Calculated properties

[optB88-vdW] Ca3PdZn8 (100) surface [C2/m], d_slab = 8.7 Å: density of states within about 0.2 eV of the Fermi level = 0.496 states/eV per atom
[GGA-PBEsol] Al3In2Sb5 (100) surface [Imm2], d_slab = 8.9 Å: electron affinity = 4.0 eV
[GGA-PBEsol] AsIn3S3 (010) surface [Cm], d_slab = 6.1 Å: ionization potential = 5.5 eV
[r²SCAN] Hf4Ru5Sn [P4/mmm]: energy of formation = -0.7 eV per atom
[TM] hexagonal GePd2, lead-on-palladium substitution (11-fold site), x_Pb = 5.56%: density of states within about 0.4 eV of the Fermi level = 0.262 states/eV per atom
[HSE] CdCsInP2 (100) surface [C2/m], d_slab = 13.7 Å: ionization potential = 3.9 eV
[r²SCAN] Ge4Pd2Sc3 [C2/m], neutral palladium-site vacancy, calculated in a cell of 27 atoms: density of states within about 0.4 eV of the Fermi level = 0.400 states/eV per atom
[r²SCAN] Au5Ni4 [I4/mmm] (remark: doubtful: it includes the strain energy of another functional's geometry): energy of formation = 0.1 eV per atom
[GGA-PBEsol] 6H-BaO3Ru [P63/mmc], potassium-on-barium substitution (site 1 of 2), 1 out of 6: density of states within about 0.4 eV of the Fermi level = 0.651 states/eV per atom
[GGA-PBEsol] Co5IrNi4 [P3m1], palladium-on-nickel substitution (site 2 of 4), x_Pd = 25%: lattice constant a = 2.551 Å, lattice constant c = 20.25 Å, mean distance from the doped site to its 12 nearest neighbours = 2.643 Å, change in volume per atom = 4.128 %
[HSE] Al3GaIn4Sb8 [R3m]: calculated widest gap near the Fermi level = 0.661 eV, calculated gap between filled and empty levels = 0.661 eV
[r²SCAN] AlB2BaGaO7 [R3]: energy of formation = -2.8 eV per atom
[HSE] AuBi2K5 [R-3m], neutral antisite potassium on the gold sublattice, calculated in a cell of 32 atoms (remark: doubtful): calculated widest gap near the Fermi level = 0.774 eV, calculated gap between filled and empty levels = 0.774 eV
[GGA-PBEsol] Co2NiRb2S4 [Fmmm], neutral cobalt-site vacancy, calculated in a cell of 36 atoms: net spin moment of the cell = 9 μB, largest spin moment on one atom = 1.110 μB
[HSE03] AuCa2Pt (110) surface [P4/mmm], d_slab = 9.9 Å: calculated band gap = 0.0 eV
[GGA-PBEsol] CoCuLa2O6 [R-3]: lattice constant a = 5.471 Å, lattice constant c = 12.95 Å
[MS-B86bl] Zr4PtCu [P4/mmm] (remark: doubtful: it includes the strain energy of another functional's geometry): energy of formation = -0.4 eV per atom
[PBEsol+DMFT] CaYNi2As2 [P-3m1]: largest lasting moment of a d shell in the paramagnet = 0.069 μB, largest instantaneous moment of a d shell = 0.944 μB
[HSE] C3Hf8N3 [P-1], neutral hafnium-site vacancy (site 2 of 5), calculated in a cell of 28 atoms: density of states within about 0.4 eV of the Fermi level = 0.299 states/eV per atom
[RS-DDH] BMg2N3Zn [P63/mmc], arsenic-on-nitrogen substitution (5-fold site), x_As = 16.7%: calculated gap between filled and empty levels = 0.000 eV
[HSE06+D3] ITaTe4 [P-1], 2D slab, 2-layer slab: calculated band gap = 0.9 eV
[HISS] Ga6SSeTe4, neutral antisite sulfur on the tellurium sublattice (site 4 of 4) in a sheet, calculated in a cell of 60 atoms: calculated widest gap near the Fermi level = 2.610 eV, calculated gap between filled and empty levels = 2.610 eV
[GGA-PBEsol] AmCO5Rb [P63/mmc]: lattice constant a = 5.085 Å, lattice constant c = 10.75 Å [observed: a = 5.12, c = 10.46 Å]
[mBEEF] Ba2FeLaO6 [Fm-3m], potassium-on-barium substitution, 1 out of 8 (remark: not the ground state): net spin moment of the cell = 13 μB, largest spin moment on one atom = 2.501 μB
[v2-sregTM] D022 Pd3V (100) surface, d_slab = 3.8 Å (remark: not the ground state): density of states within about 0.2 eV of the Fermi level = 1.149 states/eV per atom, spin polarisation near the Fermi level = 31.55 %, largest spin moment on one atom = 1.400 μB
[MACE-MPA-0 (machine-learned potential)] FeRh2Ti3 (110) surface [P4/mmm], d_slab = 4.1 Å: surface energy = 1.9 J/m²
[r2SCAN+rVV10] Sn2Ge3SeTe4 [Cm], neutral Ge-on-Te antisite (site 4 of 4), 30-atom cell: mean outward shift of the defect site's first shell of neighbours = -0.291 Å, largest shift of a host atom = 0.305 Å
[LDA] CoMg4 (001) surface [C2/c], d_slab = 15.6 Å: work function = 3.4 eV
[r2SCAN+rVV10] FeAl3Si2 [Pbcn], Bi substituting for Si, 1 in 8: substitution energy = 1.8 eV
[r2SCAN+SOC] B2Ta2W (100) surface [P4/mbm], d_slab = 18.2 Å: density of states within about 0.2 eV of the Fermi level = 0.315 states/eV per atom
[r2SCAN+D3(BJ)] Se2Zr [P63mc], 2D slab, 3-layer slab: mean electron mass = 0.40 electron masses
[r²SCAN] Zn3Zr [Pm-3m], scandium-on-zirconium substitution, 1 out of 8: substitution energy = 0.1 eV